{"formula": "LMP (LiMnPO₄)", "sg": "No. 82", "experimental value": "LiMnPO4 (olivine, Pnma): ordered moment 5.2 μB (for Mn, neutron diffraction)", "xc": "PBE", "largest spin moment on one atom [μB]": 4.455, "energy relative to the Pnma structure [meV/atom]": -1.89}
{"formula": "Sn₃ICl₅", "case": "2D sheet", "xc": "HSE06@PBE", "remark": "doubtful", "ionization energy [eV]": 6.86}
{"formula": "perovskite sodium zinc fluoride", "case": "biaxial ε_∥ = +3%, (001) plane", "xc": "PBEsol", "electron effective mass [electron masses]": 0.48}
{"formula": "strontium subnitride (Sr₂N)", "sg": "No. 166", "xc": "r²SCAN", "remark": "without LO-TO splitting", "highest zone-center phonon [cm⁻¹]": 369}
{"formula": "ordered In₀.₂₅Sc₀.₇₅N", "sg": "No. 187", "xc": "PBEsol", "volume [Å³ per atom]": 13.6}
{"formula": "KTlI₂", "sg": "No. 164", "xc": "PBEsol", "elastic Debye temperature [K]": 103.0}
{"formula": "NiRu", "sg": "No. 221", "case": "P = 1.5 GPa", "xc": "SevenNet-0 (machine-learned potential)", "bulk modulus [GPa]": 257}
{"formula": "Fe₂Tl₂F₇", "sg": "No. 74", "xc": "r²SCAN", "largest spin moment on one atom [μB]": 4.160}
{"formula": "Co9PtNi2", "sg": "P4/mmm", "case": "+1.5% biaxial strain in the (001) plane", "xc": "PET-OMat-S (machine-learned potential)", "energy relative to the unstrained cell [meV/atom]": 3.398, "mean in-plane stress, positive in tension [GPa]": 3.107}
{"formula": "TaSi₇C₈", "sg": "No. 156", "xc": "GFN1-xTB (tight binding)", "density of states within about 0.4 eV of the Fermi level [states/eV per atom]": 0.193}
{"formula": "Hf₂ZrMoN₄", "sg": "No. 10", "xc": "r²SCAN+rVV10", "density of states within about 0.2 eV of the Fermi level [states/eV per atom]": 0.234}
{"formula": "Hf₃SSe₅", "sg": "No. 146", "case": "biaxial ε_∥ = +1%, (0001) plane", "xc": "SCAN", "hole mass (harmonic mean over directions) [m_e]": 0.606}
{"formula": "Pb₂Ge₃C₅", "sg": "No. 5", "xc": "MACE-MPA-0 (machine-learned potential)", "lowest optical phonon at the zone centre (negative if imaginary) [cm⁻¹]": 86.25}
{"formula": "ordered Zr₀.₅Hf₀.₅O₂", "sg": "No. 115", "xc": "GW (G0W0 from PBEsol)", "calculated band gap [eV]": 6.00}
{"formula": "RuPt₂Ni", "sg": "No. 123", "case": "uniaxial [110] strain of -1.2%", "xc": "PBEsol", "density of states within about 0.2 eV of the Fermi level [states/eV per atom]": 1.508, "energy relative to the unstrained cell [meV/atom]": 2.704, "uniaxial stress, positive in tension [GPa]": -5.331}
{"formula": "α-NiS", "sg": "P63/mmc", "xc": "RPBE", "lowest optical phonon at the zone centre (negative if imaginary) [cm⁻¹]": 84.94}
{"formula": "tantala (Ta₂O₅)", "sg": "No. 59", "case": "biaxial ε_∥ = +0.75%, (001) plane", "xc": "PBEsol", "longest distance from Ta to its first shell of neighbours [Å]": 2.210, "strain normal to the (001) plane [%]": -0.300}
{"formula": "Pb₂BiTaO₆", "sg": "No. 25", "xc": "r²SCAN", "remark": "doubtful", "hole mass (harmonic mean over directions) [m_e]": 1.473}
{"formula": "LaY₃O₆", "sg": "No. 146", "case": "biaxially strained by +2.4% in the (0001) plane, cell otherwise fixed", "xc": "HSE06@PBE", "calculated band gap [eV]": 5.71}
{"formula": "Co2Ge", "sg": "Pnma", "case": "+1% biaxial strain in the (010) plane", "xc": "PBEsol", "magnetic moment [μB per atom]": 0.27}
{"formula": "NbW₂TaSi₅", "sg": "No. 8", "xc": "PET-OMat-S (machine-learned potential)", "lowest optical phonon at the zone centre (negative if imaginary) [cm⁻¹]": 99.09}
{"formula": "Hg4SSe3", "sg": "Cm", "xc": "Stillinger-Weber (force field)", "remark": "without LO-TO splitting", "highest zone-center phonon [cm⁻¹]": 331}
{"formula": "InGaSSe", "sg": "P-6m2", "xc": "PBE+D3(BJ)", "hole mass (harmonic mean over directions) [m_e]": 0.400, "shear modulus (Hill average) [GPa]": 18.09, "Young's modulus (Hill average) [GPa]": 45.09, "elastic constant C11 [GPa]": 80.86, "elastic constant C12 [GPa]": 24.91}
{"formula": "YAlO3", "sg": "R-3c", "xc": "HSE06@PBE", "calculated band gap [eV]": 7.03}
{"formula": "HfNiSi", "sg": "No. 216", "case": "biaxial ε_∥ = -1.5%, (001) plane", "xc": "HSE06", "calculated band gap [eV]": 0.81}
{"formula": "ordered In₀.₅Ga₀.₅P", "sg": "No. 31", "case": "[001], [100] shear strain component = +1.5%", "experimental value": "unstrained In0.5Ga0.5P (alloy, F-43m): band gap 1.9 eV (295 K)", "xc": "HSE06@PBE", "calculated band gap [eV]": 1.72}
{"formula": "sodium thioarsenite (Na₃AsS₃)", "sg": "No. 161", "xc": "PET-MAD-S 1.6 (machine-learned potential)", "bulk modulus [GPa]": 25}
{"formula": "calcium ruthenium trioxide (CaRuO₃)", "sg": "No. 221", "case": "in the unit cell of CaSnO₃", "xc": "rSCAN", "density of states within about 0.2 eV of the Fermi level [states/eV per atom]": 0.267, "spin polarisation near the Fermi level [%]": -46.28, "largest spin moment on one atom [μB]": 1.871}
{"formula": "AlTaCSi", "sg": "No. 160", "case": "in the unit cell of HfTaCSi", "xc": "r²SCAN", "mean distance to the nearest neighbour [Å]": 2.311, "mean distance from the Al site to its 3 nearest neighbours [Å]": 2.108}
{"formula": "Sc₃B₅N₈", "sg": "No. 44", "case": "in the unit cell of Al₃B₅N₈", "xc": "PBE+D3(BJ)", "density of states within about 0.4 eV of the Fermi level [states/eV per atom]": 0.097}
{"formula": "sodium aluminum molybdate (NaAlMo₂O₈)", "sg": "No. 164", "case": "P = 1.5 GPa", "experimental value": "NaAlMo2O8 (C2/c) at ambient pressure: volume 14.07 Å³/atom (diffraction)", "xc": "PET-OMAD-S (machine-learned potential)", "volume [Å³ per atom]": 13.7}
{"formula": "α-Ga2O3", "sg": "R-3c", "case": "-1.5% uniaxial strain along [1-100]", "xc": "MACE-MPA-0 (machine-learned potential)", "energy relative to the unstrained cell [meV/atom]": 1.819, "uniaxial stress, positive in tension [GPa]": -3.954}